Calculated properties

We ran anisotropic Eliashberg theory in r2SCAN on hexagonal C1 Ru1 Tc2 [#187] and found that its Tc (anisotropic Eliashberg, r2SCAN) is 1.0 K.
When fcc Sn is calculated with DFT-r2SCAN, the magnetization M is 0.00 Bohr magnetons per atom.
When orthorhombic P2 Sr2 Zn1 [#59] is calculated with DFT-r2SCAN, the electronic dielectric permittivity εel (r2SCAN meta-GGA) is 8.23.
We ran the Bethe-Salpeter equation (on r2SCAN's bands) on AsOBr [C2] and found that its Eb^BSE (lowest singlet exciton) is 0.550 eV, its E(first bright exciton) − E(S1) is 0.000 meV, its total oscillator strength density of the lowest-lying bright exciton is 2.66 per nm³, its f_osc (first bright exciton, optimal polarization) is 8.0 per nm³ and its singlet–triplet exchange splitting of the lowest exciton is 726.4 meV.
When Li3YF6 [R3] is calculated with DFT-r2SCAN, the magnetization M is 0.00 Bohr magnetons per atom.
When rhombohedral Li1 Np1 O4 [#166] is calculated with DFT-r2SCAN (remark: without LO-TO splitting), the top zone-centre optical mode is 739 cm-1.
When rhombohedral I1 Te1 Y2 [#166] is calculated with r2SCAN+rVV10, the magnetization M is 0.00 Bohr magnetons per atom.
When UGa3 [Pm-3m] is calculated with DFT-r2SCAN, the signed spin polarisation of the current (majority +, minority −) is 0.0 %, the minimum directional plasma frequency is 5.16 eV, the largest principal plasma frequency is 5.16 eV, the product of bulk resistivity and electron mean free path is 13.5 10⁻¹⁶ Ω m², the ρλ along the best axis is 13.5 10⁻¹⁶ Ω m² and the (ρλ)_max (worst axis) is 13.5 10⁻¹⁶ Ω m².
When tetragonal Lu1 Sn1 Zn3 [#107] is calculated with DFT-PBE, the magnetization M is 0.00 Bohr magnetons per atom.
We ran DFT-r2SCAN on monoclinic Mo1 Nb2 Si2 [#12] and found that its magnetization M is 0.00 Bohr magnetons per atom.
We ran DFT-r2SCAN on monoclinic C1 Na2 O3 [#5] and found that its average volume per atom is 11.3 Å^3/atom. In experiments on C1 Na2 O3 (C2/m), the volume is 11.39 Å³/atom (110 K, diffraction).
We ran DFT-HSE06 on monoclinic O3 Pd1 Te1 [#12] and found that its calculated minimum direct energy gap is 1.76 eV.
We ran DFT-r2SCAN on ThCr2Si2-type SrPd₂Sb₂ and found that its solar absorptivity of a planar surface is 48 %, its plasmonic FOM (−Re ε/Im ε) at 633 nm is 0.03, its reflectance at 633 nm is 46 %, its light transmittance τv of a layer of thickness 10 nm under daylight illumination is 41 % and its reflectivity difference ΔR between polarisations at λ = 633 nm is 21 points.
We ran DFT-r2SCAN on trigonal Ba1 Mg1 Na2 O8 V2 [#147] and found that its formation energy is -2.79 eV atom⁻¹.
When CaYSi2 [Amm2] is calculated with DFT-r2SCAN, the formation energy is -0.71 eV atom⁻¹.
We ran r2SCAN+rVV10 on trigonal Hf4 Ni1 P2 Te2 [#164] and found that its magnetization M is 0.00 Bohr magnetons per atom.